Computed values

PET-OMAD-S+D3(BJ) (machine-learned potential) gives Sn3SiS4Se4 in P-3m1 a shear modulus (Hill average) of 24.51 GPa, a Young's modulus (Hill average) of 62.11 GPa, an elastic constant C11 of 120.2 GPa, an elastic constant C12 of 41.02 GPa, an elastic constant C13 of 24.64 GPa and an elastic constant C33 of 41.49 GPa. DFT (PBEsol) gives fluorite-type LuH2 (+0.75% isotropic strain within the (110) plane) a lowest optical phonon at the zone centre (negative if imaginary) of 971.9 cm⁻¹. DFT-LDA predicts that SnSiC2 in P63mc (-1% uniaxial strain along [0001]) (remark: doubtful: it includes the strain energy of another functional's geometry) has an energy relative to the unstrained cell of -2.905 meV/atom. MACE-MPA-0 (machine-learned potential) predicts that MnFePdNi5 in P4/mmm (remark: without LO-TO splitting) has a highest zone-center phonon frequency of 258 cm⁻¹. r²SCAN+rVV10 gives α-Cr2O3 (-2% isotropic strain within the (10-10) plane) a calculated smallest direct gap of 2.549 eV. Measurements on Cr2O3 (corundum, R-3c) find a smallest direct gap of 3.2 eV (film, 300 K, UV-Vis-IR absorption). DFT (PBEsol) predicts that BiSbTe4 in P-6m2 has a calculated band gap of 0.00 eV. PBE+D3 predicts that CsHgBr3 in Pm-3m, cubic (at p = 0.5 GPa) has a density of states within about 0.2 eV of the Fermi level of 0.142 states/eV per atom. r2SCAN meta-GGA predicts that InPS4 in I-4 (-0.75% biaxial strain in the (100) plane) has a lattice constant c of 8.979 Å, a density of 3.070 g/cm³, a mean distance to the nearest neighbour of 2.123 Å, a shortest distance from S to its first shell of neighbours of 2.047 Å, a longest distance from S to its first shell of neighbours of 2.049 Å and a strain normal to the (100) plane of 0.512 %. In experiments on unstrained InPS4 (tetragonal, I-4), c = 9 Å and the density is 3.16 g/cm³. DFT (PBEsol) predicts that FePd in R-3m, rhombohedral has a density of states within about 0.2 eV of the Fermi level of 0.845 states/eV per atom, a mean Fermi velocity of 3.897 10⁵ m/s, a spin polarisation near the Fermi level of -67.31 % and a largest spin moment on one atom of 2.864 μB. Measurements on FePd (CuAu (L1_0) type, ordered, P4/mmm) find an ordered moment of 2.9 μB (for Fe, extrapolated to 0 K, neutron diffraction and magnetization). DFT (PBEsol) predicts that InGa3P4 in R3m (-3% biaxial strain in the (0001) plane) has a lowest optical phonon at the zone centre (negative if imaginary) of 49.60 cm⁻¹. PET-OMAD-S (machine-learned potential) predicts that rhombohedral perovskite LaGaO3 (-1.5% isotropic strain within the (0001) plane) has a volume of 11.7 Å³ per atom. Experimentally, unstrained LaGaO3 (R-3c) has a volume of 11.91 Å³/atom (diffraction). DFT (PBE) predicts that hcp Co (remark: without LO-TO splitting) has a highest zone-center phonon frequency of 266 cm⁻¹. DFT-LDA gives a sheet of Zr4SSeTe6 a density of states within about 0.2 eV of the Fermi level of 0.253 states/eV per atom. SevenNet-0 (machine-learned potential) predicts that TiSn3O6 in P4/mmm, tetragonal has a formation energy of -1.75 eV per atom. DFT (PBEsol) gives Ba in I4/mmm, tetragonal a density of states within about 0.4 eV of the Fermi level of 1.398 states/eV per atom, a Drude plasma energy (mean over directions) of 3.010 eV, a Drude plasma energy (in the basal plane) of 3.003 eV, a Drude plasma energy (along c) of 3.023 eV, a resistivity times mean free path, ρλ (mean over directions) of 23.09 10⁻¹⁶ Ω m² and a resistivity times mean free path, ρλ (in the basal plane) of 23.25 10⁻¹⁶ Ω m². SevenNet-0 (machine-learned potential) predicts that KFeSe2 in C2/c, monoclinic (+0.75% isotropic strain within the (001) plane) has an energy relative to the unstrained cell of 0.217 meV/atom and a mean in-plane stress, positive in tension of 0.158 GPa. DFT (PBEsol) predicts that CuIn3 in C2/m has a lattice constant a of 5.818 Å, a lattice constant b of 3.392 Å, a lattice constant c of 8.856 Å, a density of 7.944 g/cm³, a mean distance to the nearest neighbour of 2.793 Å and a β of the conventional cell of 102.6 °. DFT (PBE) gives Hf2GeSiO8 in I-4, tetragonal (remark: doubtful) a hole mass (harmonic mean over directions) of 1.496 m_e. PBEsol+D3(BJ) predicts that In2GaTe2Se in Immm, orthorhombic (uniaxial strain ε = -1.5% along [010]) has a density of states within about 0.2 eV of the Fermi level of 0.391 states/eV per atom. DFT (PBEsol) gives Pb4SnSe5 in R-3m, rhombohedral (+0.5% isotropic strain within the (0001) plane) a strain normal to the (0001) plane of -0.537 %. revPBE predicts that Mg2AuAg in Fm-3m, cubic (+1.5% isotropic strain within the (111) plane) (remark: doubtful) has an energy relative to the unstrained cell of 3.904 meV/atom. DFT (PBE) predicts that Mg7SiN6 in Ibam (+1.6% biaxial strain in the (001) plane, other dimensions held) has an energy relative to the unstrained cell of 5.507 meV/atom and a mean in-plane stress, positive in tension of 4.748 GPa. RPBE gives Hf2Zr3O10 in R-3m, rhombohedral (+2% isotropic strain within the (0001) plane) a calculated smallest direct gap of 3.756 eV. WC predicts that Rb2Co3S4 in Fmmm, orthorhombic has a net magnetic moment of 0.33 μB per atom. LAK gives Cd5ZnSSe5 in Cm, monoclinic (under uniaxial strain of +2.4% in the [010] direction, other dimensions fixed) a calculated smallest direct gap of 1.426 eV. mBJ predicts that Y2GaAl3N6 in Cm, monoclinic has a hole mass (harmonic mean over directions) of 1.579 m_e. DFT (PBE) gives cubic perovskite SrTiO3 (same cell size and shape as BaTiO3) a mean distance to the nearest neighbour of 2.182 Å and a mean distance from the Sr site to its 12 nearest neighbours of 2.849 Å. DFT-LDA predicts that TiVFe2 in P4/mmm, tetragonal has a net magnetic moment of 0.14 μB per atom. SevenNet-0 (machine-learned potential) predicts that AlB2-type TiB2 in P6/mmm, hexagonal (-3% equibiaxial strain in (11-20), other strain components zero) has a lowest optical phonon at the zone centre (negative if imaginary) of 392.0 cm⁻¹. DFT (PBEsol) gives Fe3NiB2 in Cmcm, orthorhombic (+2% isotropic strain within the (001) plane) a net magnetic moment of 0.94 μB per atom. DFT (PBE) gives Rb2TaNbO6 in Pm, monoclinic (remark: doubtful: it includes the strain energy of another functional's geometry) a formation energy of -2.49 eV per atom. PBE+D3(BJ) predicts that PtSSe in P-1, triclinic has a calculated band gap of 0.00 eV.